Simulation summary

At the rev-vdW-DF2 level, Ge2Al2Te5 in P-3m1, trigonal (-2.4% (0001) biaxial strain) shows a mean atomic volume of 26.5 Å3/atom. According to DFT-PBEsol, MgAuGa in P-62m, hexagonal (-2% (11-20) biaxial strain) has a mean atomic volume of 17.0 Å3/atom. Measurements on unstrained MgAuGa (P-62m) find a volume of 17.62 Å³/atom (296 K, diffraction). At the PBE+D3(BJ) level, Mn5SbO12 in C2/m, monoclinic (+3.6% (001) biaxial strain) shows a mean atomic volume of 11.8 Å3/atom. At the rev-vdW-DF2 level, CrNi3Tl2Se4 in P-4m2, tetragonal shows a mean atomic volume of 20.5 Å3/atom. According to rev-vdW-DF2, GaBAsP in R3m, rhombohedral (-0.75% uniaxial deformation along [1-100]) has a mean atomic volume of 17.0 Å3/atom. According to DFT-r2SCAN, Ga5BN4P2 in P3m1, trigonal has a mean atomic volume of 12.8 Å3/atom. At the PET-MAD-S 1.6 (machine-learned potential) level, hexagonal trirubidium antimonide in P6_3/mmc, hexagonal shows a mean atomic volume of 49.7 Å3/atom. According to DFT-PBEsol, Al5C3N in P63mc has a mean atomic volume of 11.3 Å3/atom. Measurements on it find a volume of 11.22 Å³/atom (diffraction).